DFT results

r²SCAN predicts that BaFe2Se4 (space group I422) has a net spin moment of 0.0 μ_B/atom.

GGA-PBE predicts that Ta3CoB6 (space group Pmmn) has a net spin moment of 0.0 μ_B/atom.

r2SCAN+U gives SrLa3ZnNiO8 (space group Cm) (remark: the magnetic order is undecided) a max. atomic moment of 0.97 μB, a volume magnetization μ_0M of 0.00 T and an energy advantage of parallel spin alignment over the best alternative arrangement of -0.4 meV per magnetic atom.

r²SCAN predicts that NaNbB2O6 (space group Pna2_1) has an enthalpy of formation of -2.6 eV/atom.

r2SCAN+rVV10 predicts that CsBa2BrCl4 (space group I4/mcm) has a net spin moment of 0.0 μ_B/atom.

r2SCAN+rVV10 gives PoSeS (space group P3m1) an enthalpy of formation of -0.1 eV/atom.

r²SCAN gives HfGaAl (space group Imma) a V/N of 17 Å³/atom.

When Cu2(AsO4)Cl (P21/m) is measured, the volume is 13.96 Å³/atom (diffraction). r²SCAN predicts that Cu2(AsO4)Cl (space group P2_1/m) has a V/N of 14 Å³/atom.

GGA-PBE gives CeRh2Si (space group Cmcm) an enthalpy of formation of -1.0 eV/atom.

r²SCAN gives Y4Mg2RuSi3 (space group Immm) (spin-unpolarized) an enthalpy of formation of -0.6 eV/atom.

r2SCAN+U+rVV10 predicts that potassium tetrachloroferrate(III) (space group Pm) has an enthalpy of formation of -1.5 eV/atom.

r²SCAN predicts that Sr2Ag(PO4)2 (space group C2/m) has an energy advantage of parallel spin alignment over the best alternative arrangement of -44.8 meV per magnetic atom.

PBEsol+DMFT at 600 K, paramagnetic gives CaMnO2 (space group Pmmn) (double counting: following, kelvin: 600) a DMFT band gap in the paramagnetic phase of 4.2 eV, a maximum single-axis long-lived local moment of the paramagnetic phase from DMFT of 4.9 μB and a largest unscreened (instantaneous) local moment along one axis within DMFT of 4.87 μB.

r2SCAN+rVV10 gives PbLa2S4 (space group I-42d) a theoretical energy gap of 2.4 eV.

Measurements on CsCu2Cl3 (Cmcm) find an optical gap of 4.33 eV (film, 90 K, optical absorption). HSE06 predicts that CsCu2Cl3 (space group Cmcm) has a theoretical energy gap of 3.4 eV.

r²SCAN predicts that CaNbN2 (space group R-3m) has a theoretical energy gap of 0.0 eV.